{"formula": "HfCdO3", "sg": "R-3, rhombohedral", "case": "keeping the CaHfO3 lattice", "xc": "DD-RSH-CAM", "calculated bandgap energy [eV]": 5.56}
{"formula": "ordered Mg1.5Zn0.5PbS2Se", "sg": "P1, triclinic", "xc": "HSE06", "calculated bandgap energy [eV]": 2.56}
{"formula": "BiSrO3", "sg": "P21/c, monoclinic", "case": "shear strain of +1.5% between the [100] and [010] directions", "xc": "HSE06", "calculated bandgap energy [eV]": 1.36}
{"formula": "CdCN2", "sg": "R-3m, rhombohedral", "case": "biaxially strained by -2.4% in the (0001) plane", "xc": "ωB97X", "calculated bandgap energy [eV]": 8.39}
{"formula": "Ba2Au5Sb2P", "sg": "P-4m2", "xc": "HSE06", "calculated bandgap energy [eV]": 0.00}
{"formula": "CuAu-type In0.5Ga0.5P", "xc": "PBE0@PBE", "calculated bandgap energy [eV]": 2.43, "lab value": "In0.5Ga0.5P (phase not stated): band gap 1.83 eV (p-type)"}
{"formula": "C10H16N2O3Se4", "sg": "C2/c, monoclinic", "xc": "r²SCAN+D3(BJ)", "calculated bandgap energy [eV]": 2.73}
{"formula": "Al4AgPt2Ru", "sg": "Pmmm, orthorhombic", "xc": "HSE06", "calculated bandgap energy [eV]": 0.00}
{"formula": "Sb2S2Se", "sg": "Immm, orthorhombic", "xc": "PBEsol+D3(BJ)", "calculated bandgap energy [eV]": 0.00, "lab value": "Sb2S2Se (alloy, Pnma): band gap 1.42 eV (film, optical transmission)"}
{"formula": "PbTh", "sg": "Pm-3m, cubic", "xc": "HSE06", "calculated bandgap energy [eV]": 0.00}
{"formula": "MoZn5", "sg": "P-62m", "xc": "PBEsol+SOC", "calculated bandgap energy [eV]": 0.00}
{"formula": "Al2MgSe4", "sg": "R-3m, rhombohedral", "xc": "MS1", "calculated bandgap energy [eV]": 1.94}
{"formula": "Zr3Mg5", "sg": "I4/mmm, tetragonal", "xc": "WC", "calculated bandgap energy [eV]": 0.00}
{"formula": "Bi3Ga3Au4", "sg": "P3m1, trigonal", "case": "biaxially strained by -0.5% in the (0001) plane", "xc": "HSE06", "calculated bandgap energy [eV]": 0.00}
{"formula": "ordered Sn2PbS0.5Te2.5", "sg": "P3m1, trigonal", "case": "uniaxial strain ∥ [11-20]: +3%, transverse dimensions constant", "xc": "PBE0", "remark": "doubtful: the cells may differ in a second way, such as a distortion that only some of them made, so their differences needn't come from the stated change", "calculated bandgap energy [eV]": 1.14}
{"formula": "Ru2BaSiP", "sg": "I4mm, tetragonal", "case": "-1% strain applied along the [001] axis", "xc": "r²SCAN+SOC", "calculated bandgap energy [eV]": 0.00}